| formula | space group | case | functional | result | measured |
|---|---|---|---|---|---|
| AlBN2 | No. 3 | - | r²SCAN | ion-clamped dielectric constant (r²SCAN) 4.26 | - |
| Rb4LiSn8TeBr3Cl16 | No. 1 | - | HSEsol | ΔEf -1.3 eV/atom | - |
| orthorhombic copper germanide | - | - | r²SCAN | K0 144 GPa | - |
| ScPt2In | Fm-3m | - | r²SCAN | G-modulus 27.6 GPa; tensile modulus 78.1 GPa | - |
| Rh4Pd6CdSi5 | No. 6 | - | PBEsol | G-modulus 46 GPa; tensile modulus 127 GPa | - |
| Cs2BaPbF6 | No. 14 | - | r²SCAN | volume per atom 23 A^3/atom | - |
| cesium germanium triiodide (CsGeI3) | No. 160 | - | HSE06 | calculated minimum direct band gap 1.11 eV; calculated band gap in the presence of spin-orbit coupling 1.00 eV | band gap 1.63 eV, band gap 1.63 eV |
| orthorhombic CaHfO3 | Pnma | - | HSE06 | magnetization M 0.0 Bohr magnetons per atom | - |
| Sb2O(SeO3)2 | No. 44 | - | HSE06+D3 | calculated minimum direct band gap 4.83 eV; mass density 4.21 g/cm3; decomposition energy (negative if stable) 125 meV atom⁻¹ | - |
| LiAl2PS2 | No. 119 | temperature: 300 | r²SCAN | lattice thermal conductivity along the most conductive direction at room temperature (BTE, r2SCAN) 51.07 W/mK; isotopically pure average lattice thermal conductivity at room temperature (r2SCAN, BTE) 40.06 W/mK; four-phonon contribution to the total scattering rate of heat-carrying phonons at room temperature (BTE, r2SCAN) 10.7 %; phonon mean free path at 50% cumulative lattice thermal conductivity at room temperature (BTE, r2SCAN) 120.5 nm; lattice thermal conductivity along the a axis at room temperature from the Boltzmann transport equation with r2SCAN 51.07 W/mK; r2SCAN lattice thermal conductivity κL in the b direction at room temperature from the phonon Boltzmann equation 51.07 W/mK | - |
| PZO (PbZrO3) | No. 55 | - | PBE0 | volume per atom 14 A^3/atom | volume 14.27 Å³/atom (100 K, diffraction) |
| Ag2ZnSiTe4 | No. 82 | - | an optimally tuned hybrid (PBE-based, with a spin-orbit correction) | calculated Eg,dir − Eg,fund (OT hybrid functional) 0.00 eV | - |